First-principles data

PBE+D3(BJ) predicts that substitutional P on the S site (P_S) (site 2 of 2) in Pt2S2SeTe [P3m1, no. 156] (site fraction 1/8) has an energy of substitution of 0.18 eV.
r2SCAN+rVV10 predicts that MoSeTe [Pmn21, no. 31] has a calculated VBM–CBM gap of 0.00 eV.
MACE-MPA-0 (machine-learned potential) gives substitutional N on the O site (N_O) (site 2 of 6) in Ga3AlO6 [Cm, no. 8] (site fraction 1/18) an energy of substitution of 4.42 eV.
r2SCAN+rVV10 gives Al2B4PN5 [C222, no. 21] (remark: doubtful) a conduction-band effective mass of 0.39 m0.
GGA-PBEsol predicts that InGaAl2N4 [Pm, no. 6] has a lattice constant a of 5.240 angstrom, a b lattice parameter of 3.220 angstrom, a lattice constant c of 5.607 angstrom, a density of 5.170 g/cm^3, a mean nearest-neighbour (NN) spacing of 1.923 angstrom and a mean Ga–neighbor distance (4 nearest neighbors) of 1.985 angstrom.
rev-vdW-DF2 predicts that a sheet of Ge2Al2S5 [P-3m1] (1 layer) has a mean nearest-neighbour (NN) spacing of 2.518 angstrom, a vertical distance between the top and bottom atoms of 11.98 angstrom and a lattice constant a of 3.622 angstrom.
PET-MAD-S 1.6 (machine-learned potential) predicts that a neutral W-site vacancy (V_W) in WRh3 [P63/mmc, no. 194] (in-plane strain: +1% biaxial, plane: (0001), cell size: 24 atoms, μ_Rh at the Rh-rich limit) has a formation energy E_f of 1.74 eV.
revPBE+D3(BJ) gives CdHgSSe [R3m, no. 160] an average volume per atom of 27.1 Å³ per atom.
GGA-PBEsol predicts that a neutral Si-site vacancy (V_Si) (site 3 of 8) in HfTi2WSi8 [Pm, no. 6] (24-atom simulation cell, with respect to the elemental phases) (remark: doubtful: it includes the strain energy of another functional's geometry) has a formation energy E_f of 0.36 eV.
SevenNet-l3i5 (machine-learned potential) gives MgSnAs2 [R3m, no. 160] a bulk modulus K of 43 GPa.
WC gives substitutional S on the O site (S_O) (4-fold site) in HgZnO2 [P3m1, no. 156] (site fraction 1/18) a calculated widest band gap in the vicinity of the Fermi level of 0.357 eV and a calculated energy gap between occupied and unoccupied states of 0.000 eV.
GGA-PBE predicts that CoNiAs2 [P-3m1, no. 164] has a formation enthalpy of -0.26 eV/atom.
PW91 gives Ti3Hf2C2N3 [R3m, no. 160] (remark: doubtful: it includes the strain energy of another functional's geometry) a formation enthalpy of -1.45 eV/atom.
LAK predicts that substitutional Ag on the Mg site (Ag_Mg) (site 1 of 4) in LiMg7 [P-6m2, no. 187] (site fraction 1/28) has an electronic DOS in a window of about ±0.4 eV centered on the Fermi energy of 0.331 states/eV per atom.
GGA-PBEsol gives the (010) surface of C54 TiSi2 [Fddd] (6.1 Å film) a mean nearest-neighbour (NN) spacing of 2.502 angstrom, a slab thickness between the outermost nuclei of 5.147 angstrom and a separation of the closest pair of atoms of 2.471 angstrom.
GGA-PBE predicts that a (111)-oriented surface of Pt [Fm-3m, no. 225] (4.6 Å thick film) has a mean nearest-neighbour (NN) spacing of 2.805 angstrom, a slab thickness between the outermost nuclei of 2.314 angstrom and a separation of the closest pair of atoms of 2.805 angstrom.
GGA-PBEsol gives a (100)-oriented surface of PtNiGe2 [Pmn21, no. 31] (7.2 Å thick film) a surface energy per unit area of 1.52 J/m².
LAK predicts that PbCaO2 [Pmma, no. 51] has a calculated direct band gap of 2.137 eV.
GGA-PBEsol predicts that a neutral Hf vacancy in Hf2Zr2TiN5 [C2/m] (30-atom cell) has an electronic DOS in a window of about ±0.4 eV centered on the Fermi energy of 0.274 states/eV per atom.
GGA-PBE predicts that a (100)-oriented surface of tetragonal SrHfO3 [I4/mcm, no. 140] (8.7 Å thick film) has a mean nearest-neighbour (NN) spacing of 2.127 angstrom, a slab thickness between the outermost nuclei of 7.730 angstrom and a separation of the closest pair of atoms of 1.942 angstrom.
PBE+D3(BJ) predicts that a (110)-oriented surface of AlN [Fm-3m, no. 225] (8.6 Å thick film) has an E_vac − E_VBM of 4.49 eV. In experiments on AlN (P63mc), the ionisation energy is 9.5 eV (air-exposed epitaxial film, unchanged after sputter and anneal, synchrotron ARUPS).
RPBE+D3 predicts that a (100)-oriented surface of Li3PSe4 [I-42m, no. 121] (14.9 Å thick film) has an E_vac − E_VBM of 5.28 eV.
PET-OMAD-S (machine-learned potential) predicts that substitutional Pb on the Sb site (Pb_Sb) in Bi5Sb3 [R3m, no. 160] (site fraction 1/12) has an energy of substitution of 0.23 eV.
r2SCAN+D3(BJ)-ATM predicts that K2La2Zr3SnO12 [I4mm, no. 107] (remark: doubtful) has a conduction-band effective mass of 0.76 m0.
MACE-MPA-0 (machine-learned potential) predicts that a (100)-oriented surface of WPtPd [Imm2, no. 44] (6.9 Å thick film) has a surface energy per unit area of 2.63 J/m².
MACE-MPA-0 (machine-learned potential) predicts that a neutral Si-site vacancy (V_Si) (next to 1 Si and 3 Sn) in SnSi2 [P3m1, no. 156] (supercell of 24 atoms, under silicon-rich conditions) has a formation energy E_f of 1.09 eV.
MACE-MPA-0 (machine-learned potential) gives a (001)-oriented surface of BaSi [Cmcm, no. 63] (10.4 Å thick film) a surface energy per unit area of 0.48 J/m².
r2SCAN+D3(BJ)-ATM predicts that a neutral Zr vacancy (site 4 of 4) in HfZr7N8 [C2/m] (32-atom cell) has an electronic DOS in a window of about ±0.4 eV centered on the Fermi energy of 0.269 states/eV per atom.
WC predicts that AgGaAsBr [Cc] (remark: doubtful) has an electronic DOS in a window of about ±0.2 eV centered on the Fermi energy of 0.008 states/eV per atom.
DFT-LDA gives MnCoSi [Pnma] an average volume per atom of 10.9 Å³ per atom. As measured, it has a volume of 12.27 Å³/atom (diffraction).
MACE-MPA-0+D3(BJ) (machine-learned potential) predicts that Zn3Cd2HgS6 [Pm, no. 6] has an average volume per atom of 22.3 Å³ per atom.
MEAM (force field) predicts that the (001) surface of Fe [Fm-3m] (5.5 Å film) has a surface energy per unit area of 2.36 J/m². In experiments on Fe (δ, Im-3m), the mean surface energy is 1.91 J/m² (at melting point, in argon, zero creep).